Calculated properties

Within r²SCAN, CsDyZnSe3 in Cmcm is found to have a bulk modulus of 27 GPa.
Within r2SCAN+rVV10, SnGe3(SeO3)8 in R-3 is found to have a bulk modulus of 61 GPa.
Tl2WO6 in P42/mnm was studied in r²SCAN, where its bulk modulus equals 161 GPa.
Mg6Ir2O9 in P-31m was studied in r²SCAN, where its bulk modulus equals 171 GPa.
Within r²SCAN, Ti4Nb2CdB10O2 in P-6m2 is found to have a bulk modulus of 176 GPa.
B3AsO6 in P213 was studied in r2SCAN+rVV10, where its bulk modulus equals 5 GPa.
Within r²SCAN, V3(PO4)2 in P4332 is found to have a bulk modulus of 146 GPa.
Ta2CSe in P4/nmm was studied in r²SCAN, where its bulk modulus equals 78 GPa.
Within r2SCAN+rVV10, NaHf4Cu2Si4P2Se2Cl in I4/mmm is found to have a bulk modulus of 77 GPa.
Within r²SCAN, cubic YHO in F-43m is found to have a bulk modulus of 133 GPa.
K4BaCu6O12 in Cmmm was studied in r2SCAN+U, where its bulk modulus equals 50 GPa.
AcNi2As2 in Pnma was studied in r²SCAN, where its bulk modulus equals 106 GPa.
Zn2GeO4 in P4122 was studied in r²SCAN, where its bulk modulus equals 187 GPa. In the lab, Zn2GeO4 (R-3) shows a bulk modulus of 117.8 GPa (powder, 295 K, synchrotron X-ray diffraction in a diamond anvil cell).
Within r²SCAN, CoPd in R-3m is found to have a bulk modulus of 173 GPa.
Within r2SCAN+rVV10, Sc2Cr2GeO11 in R-3 is found to have a bulk modulus of 44 GPa.
CaGd2ThS6 in Pmn21 was studied in r²SCAN, where its bulk modulus equals 80 GPa.
marcasite-type RuSb2 in Pnnm was studied in r²SCAN, where its bulk modulus equals 126 GPa.
Within r2SCAN+rVV10, CsGaCl4 in Pnma is found to have a bulk modulus of 13 GPa.
Mn4NiTe2 in I4/mcm was studied in r²SCAN, where its bulk modulus equals 56 GPa.
Sc4NbC4I in R-3m was studied in r²SCAN, where its bulk modulus equals 135 GPa.
Zr2OsAl3 in P63/mmc was studied in r²SCAN, where its bulk modulus equals 156 GPa.
Within r2SCAN+rVV10, alpha-NiMoO4 in C2/m is found to have a bulk modulus of 148 GPa.
C-type Gd2O3 was studied in r²SCAN, where its bulk modulus equals 142 GPa. Experiment gives it a bulk modulus of 134 GPa (C-type cubic, B0' fixed at 4).
Within r2SCAN+U, Ca4NiCo3Si8O24 in P1 is found to have a bulk modulus of 120 GPa.